DFT results

compound, symmetry, case, functional, result, experiment
L11 PtCu (101̄0) surface, -, 6.2 Å film, PBEsol, mean distance to the closest neighbouring atom 2.558 Å; extent of the slab's atomic coordinates along the surface normal 5.212 Å; minimum interatomic distance 2.512 Å, -
TiPtSi₂ (0 1 0) surface, Pmn2₁, 10.9 Å film, r2SCAN, density of states within about 0.2 eV of the Fermi energy 0.448 states/eV per atom, -
face-centered cubic palladium (0 0 1) surface, -, 15.5 Å film, PBEsol, density of states within about 0.2 eV of the Fermi energy 2.183 states/eV per atom, -
ε-titanium monoxide (101̄0) surface, -, 11.4 Å film, LDA, surface energy 2.4 J/m2, -
lanthanum yttrium oxide, P3m1, "neutral yttrium on the lanthanum site (Y_La), 30-atom cell, from the pure elements", PBE, defect formation energy -0.3 eV, -
copper(II) selenide (1 1 0) surface, F4̄3m, 5.7 Å film, PBE+D4, density of states within about 0.2 eV of the Fermi energy 1.424 states/eV per atom, -
PtPdSi2, Pmn21, "(100) surface, 7.2 Å film", PBE, workfunction 4.8 eV, -
Ga₂TeSe, P6₃mc, "sulfur replacing selenium (S_Se), 1 in 8", LDA, calculated maximum bandgap in the neighbourhood of the Fermi energy 0.387 eV; calculated gap between the highest occupied and lowest unoccupied levels 0.387 eV, "GaTe0.5Se0.5 (alloy, monoclinic, C2/m): band gap = 1.8 eV (nanostructure, photoluminescence)"